First-principles data

Formula  Space group  System  Method  Remark  Result  experiment
La3Rh2In3  P-62m  -  PET-OMAD-S (machine-learned potential)  -  volume 25 Å³/atom  -
PdSeO3  P21/m  -1.6% (001) biaxial strain  DFT (LDA)  -  volume 14 Å³/atom  unstrained PdSeO3 (P21/m): volume = 15.14 Å³/atom (193 K, diffraction)
TiIr2In  I4/mmm  -  PBEsol+DMFT  -  largest lasting moment of a d shell in the paramagnet 0.060 μB; largest instantaneous moment of a d shell 1.512 μB; mass enhancement of the quasiparticles 1.053  -
Ta4WCr  P4/mmm  -  DFT (r2SCAN)  -  density of states within about 0.2 eV of the Fermi level 1.027 states/eV per atom  -
Mn2InAl  P4/mmm  -  rev-vdW-DF2  -  volume 15 Å³/atom  -
ScAl3N4  Amm2  at 4 GPa  DFT (PBEsol)  -  calculated smallest direct gap 3.159 eV  -
NaRhF6  R-3  -2.4% biaxial strain in the (0001) plane  MS0  -  net magnetic moment 0.2 μB/atom  -
ordered Ga0.25Al0.75P0.25As0.75  Cm  -1.5% (010) biaxial strain  r2SCAN+D3(BJ)  -  static dielectric constant 10  -
SnZnSe2  R3m  P = 1 GPa  HSE06+D3(BJ)  -  volume 25 Å³/atom  -
Rb2LiBi  Cmcm  +2% (001) biaxial strain  PET-OMat-S (machine-learned potential)  without LO-TO splitting  highest zone-center phonon frequency 387 cm-1  -
ordered GeS1.5Te0.5  Pm  -  r2SCAN+D3(BJ)  -  density of states within about 0.2 eV of the Fermi level 0.237 states/eV per atom  -
K2Ag2ThS4  C2/m  +0.8% strain applied along the [100] axis  B3PW91  -  calculated smallest direct gap 2.852 eV  -
MgZn2Ge3As6  C2  -  DFT (r2SCAN)  -  volume 23 Å³/atom  -
NbWMoSi6  Fmm2  -  DFT (PBEsol)  -  calculated band gap 0.0 eV  -
LaYTl2S4  P2/m  -  MACE-MPA-0 (machine-learned potential)  -  bulk modulus 39 GPa  -
wurtzite InAs  P63mc  -1.5% (0001) biaxial strain  PET-OMAD-S (machine-learned potential)  -  energy relative to the unstrained cell 4.480 meV/atom; mean in-plane stress, positive in tension -1.717 GPa  -